Computed values

CrCs₂F₆ (I4/mmm)
functional: DFT (r2SCAN)
incompressibility: 19 GPa

Mn3Se2S4 (P21/c)
functional: DFT (r2SCAN)
incompressibility: 62 GPa

CrB₄ (Im3̄m)
functional: DFT (r2SCAN)
incompressibility: 211 GPa
observed: CrB4 (Pnnm): bulk modulus = 232 GPa

LiCdPS4 (I-4)
functional: DFT (r2SCAN)
incompressibility: 29 GPa

Zn₂La₃Ge₂ (Immm), nonmagnetic calculation
functional: DFT (r2SCAN)
incompressibility: 62 GPa

AgLiF₄ (C2/c)
functional: DFT (r2SCAN)
incompressibility: 41 GPa

FeAl3Si2 (Pbcn)
functional: DFT-PBEsol
incompressibility: 125 GPa

wurtzite GaAs (P63mc)
functional: DFT (r2SCAN)
incompressibility: 72 GPa
observed: GaAs (F-43m): bulk modulus = 74.8 GPa

CuRh₂Ba (R3̄m)
functional: DFT (r2SCAN)
incompressibility: 101 GPa

Zn₃CuSr (Cmcm)
functional: DFT (r2SCAN)
incompressibility: 59 GPa

Pt₄Th₂P₃ (I4̄m2)
functional: DFT (r2SCAN)
incompressibility: 172 GPa

HgMg₂Te₃ (Cc)
functional: r2SCAN+rVV10
incompressibility: 40 GPa

Ta₃YO₉ (P2₁/m)
functional: DFT (r2SCAN)
incompressibility: 149 GPa

Rb₂GeTeO₆ (R3)
functional: DFT (r2SCAN)
incompressibility: 69 GPa

Mn2Ir4GaGe (R-3m)
functional: DFT (r2SCAN)
incompressibility: 243 GPa

Mg₂Cs₃F₇ (I4/mmm)
functional: DFT (r2SCAN)
incompressibility: 46 GPa

LaBaF₅ (P2₁/m)
functional: r2SCAN+rVV10
incompressibility: 79 GPa

Ni₄ZrAs₂ (P4₂/mnm)
functional: DFT (r2SCAN)
incompressibility: 187 GPa

Ti₅ZnN₆ (C2/m)
functional: DFT (r2SCAN)
incompressibility: 279 GPa

NaMgF3 (Pm-3m)
functional: r2SCAN+rVV10
incompressibility: 82 GPa
observed: NaMgF3 (orthorhombic perovskite, Pnma): bulk modulus = 75.7 GPa (single crystal, 298 K, adiabatic)

Al₂InN₃ (Cmc2₁)
functional: DFT (r2SCAN)
incompressibility: 186 GPa

TiCaF₅ (C2/c)
functional: r2SCAN+U+rVV10
incompressibility: 77 GPa

Cu5Cr2O10 (P-1)
functional: DFT (r2SCAN)
incompressibility: 63 GPa

V₅Ti (P1̄)
functional: DFT-PBEsol
incompressibility: 176 GPa